When Li2Ti3O6 [I41/amd] is calculated with r2SCAN, the formation energy is -3.00 eV/atom.
When PbBi2MgTi2O9 [P1] is calculated with HSE06, the formation energy is -2.18 eV/atom.
We ran r2SCAN on WRe2B [Cmcm] and found that its formation energy is -0.25 eV/atom.
When hP12-tungsten diboride [P63/mmc] is calculated with r2SCAN, the formation energy is -0.33 eV/atom.
We ran HSE06 on SnGe2O6 [P-31m] and found that its formation energy is -1.67 eV/atom.
When La3GeSe2 [Immm] is calculated with r2SCAN+rVV10, the formation energy is -1.93 eV/atom.
We ran r2SCAN on Al4W3Re2O21 [Pc] and found that its formation energy is -2.43 eV/atom.
When Cu(BF4)F [C2/m] is calculated with r2SCAN+U+rVV10, the formation energy is -2.52 eV/atom.
When iron mononitride (FeN) [P63mc] is calculated with r2SCAN, the formation energy is -0.12 eV/atom.
When C54 titanium digermanide [Fddd] is calculated with r2SCAN, the formation energy is -0.39 eV/atom.
We ran r2SCAN+rVV10 on Sn5P12S5 [P21] and found that its formation energy is -0.22 eV/atom.
We ran HSE06 on SrB2C8 [Ima2] and found that its formation energy is -0.14 eV/atom.
We ran r2SCAN+rVV10 on TlIn3F6 [P4/mmm] and found that its formation energy is -2.11 eV/atom.
We ran r2SCAN on Ta3Cu [Pm-3n] and found that its formation energy is 0.11 eV/atom.
We ran vdW-DF3-opt2 on PdSeS [P212121] and found that its formation energy is -0.28 eV/atom.
When Sc3AlO [Pm-3m] is calculated with PBEsol, the formation energy is -1.54 eV/atom.
When Cs2CuO2 [Immm] is calculated with r2SCAN+U, the formation energy is -1.14 eV/atom.
We ran r2SCAN on NaYMg2S4 [P-3m1] and found that its formation energy is -1.87 eV/atom.
When orthorhombic perovskite potassium metaniobate is calculated with r2SCAN+rVV10, the formation energy is -2.84 eV/atom. Measurements on it find a formation enthalpy of -1336 kJ/mol, or -2.769 eV/atom (orthorhombic perovskite, powder, 298 K, oxide melt solution calorimetry with thermochemical cycle).
We ran r2SCAN on YZnSi [P63/mmc] and found that its formation energy is -0.72 eV/atom.
We ran r2SCAN on Ag3In8Ga [P422] and found that its formation energy is -0.02 eV/atom.
We ran r2SCAN+D4 on AuSb4Te7 [P-3m1] and found that its formation energy is -0.10 eV/atom.
When BiGa2Te2 [R3m] is calculated with HSE06+D3, the formation energy is -0.28 eV/atom.
We ran r2SCAN on ZnGa2ZrN4 [Pc] and found that its formation energy is -0.82 eV/atom.
When Ba2SnSbN [R3m] is calculated with rev-vdW-DF2, the formation energy is -0.60 eV/atom.
When Zn2OSe [I-42d] is calculated with HSE06, the formation energy is -1.10 eV/atom.
We ran r2SCAN on KUS3 [Pnma] and found that its formation energy is -1.61 eV/atom.
When gadolinium metaborate (GdB3O6) [R3c] is calculated with r2SCAN, the formation energy is -2.86 eV/atom.
When KBaCu2Sb2 [P21/c] is calculated with r2SCAN+rVV10, the formation energy is -0.56 eV/atom.
When Ba2Sn4Te5Se [P-3m1] is calculated with r2SCAN+rVV10, the formation energy is -0.90 eV/atom.
We ran HSE06 on MgPtTeO6 [P321] and found that its formation energy is -1.21 eV/atom.
When Sc4NbP5 [P63/mmc] is calculated with r2SCAN, the formation energy is -1.54 eV/atom.